Simulation summary

1. AlYSi2O7 (space group C2, No. 5): HSE computed minimum vertical band gap 6.779 eV
2. Be2CdZn2S5 (space group R3m): r2SCAN+SOC V/N 18.5 A^3/atom
3. MnFeZn4 (space group P4/mmm), +1.6% uniaxial strain along [100], other dimensions held: LDA density of states N(E) averaged over approximately EF ± 0.2 eV 0.580 states/eV per atom, DOS spin polarization near EF -25.90 %, maximum site-projected spin moment 2.824 μ_B
4. In3GaP3Bi (space group Pmm2, No. 25): HSE density of states N(E) averaged over approximately EF ± 0.2 eV 0.016 states/eV per atom
5. Si2GeC (space group Cm): HSE heat of formation 0.83 eV atom⁻¹
6. AlGaIn3As5 (space group Cm, No. 8): PBE0 computed VBM–CBM gap 1.48 eV
7. SnCoNa2I6 (space group R3, No. 146): mTASK magnetic moment 0.30 μB per atom
8. Zn4BeSeTe4 (space group Imm2, No. 44), +1.5% biaxial strain in the (001) plane, other dimensions held: GGA-PBEsol lowest zone-centre optic mode frequency (negative when imaginary) 46.92 1/cm, mean high-frequency relative permittivity 8.541, zero-frequency electronic refractive index (directional average) 2.922
9. YScCuAg (space group P4mm): SCAN+rVV10 (remark: doubtful: it includes the strain energy of another functional's geometry) heat of formation -0.36 eV atom⁻¹
10. TaAlO4 (space group F-43m, No. 216): r²SCAN V/N 23.6 A^3/atom; vs experiment: TaAlO4 (C2/m): volume 11.73 Å³/atom (diffraction)
11. YScInN3 (space group Imm2), -0.5% biaxial strain in the (001) plane: r²SCAN longest Y–neighbour distance in the first coordination sphere 2.392 angstrom, lattice strain Δd/d0 of the (001) planes 0.289 %
12. In4PN2Sb (space group Pm): SevenNet-0 (machine-learned potential) (remark: doubtful: it relaxed to a cell whose proportions differ from the given one's by over 8%; without LO-TO splitting) ω_max(Γ) 438 1/cm